DFT results

Task: estimate the HSE06 result for AsCo2SbSe2 [P2_1].
Answer: calculated lowest direct band-gap energy E_dir 1.474 eV

Task: estimate the DD-RSH-CAM result for K2NiF6 (dipotassium hexafluoronickelate) [Fm-3m].
Answer: calculated lowest direct band-gap energy E_dir 8.340 eV

Q: What does HSE06 give for AlAs2Ga2P [P3m1] (+1.5% biaxial strain in the (0001) plane, other dimensions held)?
A: The calculated lowest direct band-gap energy E_dir is 1.801 eV.

Task: estimate the HSE06+D3 result for At2Cd [R-3m] (at 2 GPa).
Answer: calculated lowest direct band-gap energy E_dir 2.285 eV

Task: estimate the TPSSh result for Cs2Te5 [C2/m].
Answer: calculated lowest direct band-gap energy E_dir 1.311 eV

Q: What does HSE06 give for SrCaAuP [F-43m]?
A: The calculated lowest direct band-gap energy E_dir is 0.981 eV.

Task: estimate the B1WC result for Mg2NaP2Rb [P4mm].
Answer: calculated lowest direct band-gap energy E_dir 2.095 eV

Q: What does WC give for Zn5Hg3S8 [P3m1] (on the lattice of Cd5Hg3S8)?
A: The calculated lowest direct band-gap energy E_dir is 0.280 eV.

Q: What does PBEsol+D3(BJ) give for AlO3Si [P-31m] (on the lattice of InSiO3)?
A: The calculated lowest direct band-gap energy E_dir is 2.635 eV.

As measured, unstrained AgAlSe2 (chalcopyrite, I-42d) has a band gap of 2.55 eV.
Task: estimate the HSE06 result for AgAlSe2 (silver aluminum diselenide) [P-4m2] (+1.2% biaxial strain in the (001) plane).
Answer: calculated lowest direct band-gap energy E_dir 1.779 eV

Q: What does r2SCAN give for Al2As3B [P3m1] (+1% uniaxial strain along [0001])?
A: The calculated lowest direct band-gap energy E_dir is 0.713 eV.

Q: What does M06-SX give for AsGaNa [C2/m] (+3.38% shear strain between [001] and [010])?
A: The calculated lowest direct band-gap energy E_dir is 1.168 eV, the energy relative to the unstrained structure is 0.868 meV per atom and the τ is 0.351 GPa.

Q: What does r²SCAN0 give for O8SrTiV2 [P-3m1] (on the lattice of SrHfV2O8)?
A: The calculated lowest direct band-gap energy E_dir is 4.840 eV.

Measurements on ZnAl2Se4 (I-4) find a band gap of 3.52 eV (13 K, optical energy gap).
Task: estimate the DD-RSH-CAM result for ZnAl2Se4 (zinc aluminum selenide) [P-42m].
Answer: calculated lowest direct band-gap energy E_dir 3.427 eV

Task: estimate the r2SCAN result for ScAlO3 (scandium orthoaluminate) [R3c].
Answer: calculated lowest direct band-gap energy E_dir 5.382 eV

Task: estimate the B3LYP result for MoN2 [P63/mmc] (at 5 GPa).
Answer: calculated lowest direct band-gap energy E_dir 2.112 eV

Task: estimate the BEEF-vdW result for AgAlS4Sn [I-4].
Answer: calculated lowest direct band-gap energy E_dir 1.798 eV

Q: What does r2SCAN give for Cd8SeTe7 [P-42m] (on the lattice of Hg8SeTe7)?
A: The calculated lowest direct band-gap energy E_dir is 1.073 eV.

Experiment gives NNbO2Sr (perovskite, I4/mcm) a band gap of 1.8 eV (powder, UV-vis diffuse reflectance spectroscopy).
Task: estimate the HSEsol result for NNbO2Sr [P4mm].
Answer: calculated lowest direct band-gap energy E_dir 3.273 eV

Q: What does HSE06 give for ordered Cd0.5Zn0.5S [P3m1] (-1% biaxial strain in the (0001) plane)?
A: The calculated lowest direct band-gap energy E_dir is 2.300 eV.

Task: estimate the LMBJ result for ordered Mg0.25Cd0.75O [P-4m2].
Answer: calculated lowest direct band-gap energy E_dir 2.092 eV

Q: What does HSE06 give for Mg2P2Sr [P-3m1] (+1.6% uniaxial strain along [0001])?
A: The calculated lowest direct band-gap energy E_dir is 2.884 eV.

Measurements on MgZnO2 (alloy, P63mc) find a band gap of 4.5 eV (film).
Q: What does DD-r²SCANH give for MgZnO2 [P-4m2] (at 20 GPa)?
A: The calculated lowest direct band-gap energy E_dir is 5.326 eV.

Experiment gives Ca2V2O7 (P-1) a band gap of 2.67 eV (powder, UV-visible absorption edge).
Task: estimate the r²SCAN+rVV10 result for Ca2V2O7 [P-1] (remark: doubtful: the cell isn't fully relaxed).
Answer: calculated lowest direct band-gap energy E_dir 3.279 eV

Task: estimate the PBEsol result for Br2Cl3IRb2S [Fmm2] (on the lattice of Cs2SICl3Br2).
Answer: calculated lowest direct band-gap energy E_dir 1.557 eV

Task: estimate the M06-SX result for CdPb3Se2Te2 [R3m].
Answer: calculated lowest direct band-gap energy E_dir 1.655 eV

Task: estimate the r2SCAN result for Pb6SnSe7 [I4/mmm].
Answer: calculated lowest direct band-gap energy E_dir 0.332 eV

When YN (Fm-3m) is measured, the smallest direct gap is 1.45 eV (powder, optical absorption edge).
Task: estimate the HSE06 result for rock-salt yttrium(III) nitride.
Answer: calculated lowest direct band-gap energy E_dir 1.537 eV

Task: estimate the MGGAC result for Au2Al2S3Se [C2] (on the lattice of Ag2Al2S3Se).
Answer: calculated lowest direct band-gap energy E_dir 2.916 eV

Task: estimate the DSH result for Ba3O7Sr4 [Immm].
Answer: calculated lowest direct band-gap energy E_dir 5.373 eV

Q: What does LDA give for AlAs2In3P2 [Pmm2]?
A: The calculated lowest direct band-gap energy E_dir is 0.309 eV.

Task: estimate the HSE06 result for AuCl2INaRb3 [Pm] (+0.75% shear strain between [100] and [010]).
Answer: calculated lowest direct band-gap energy E_dir 3.842 eV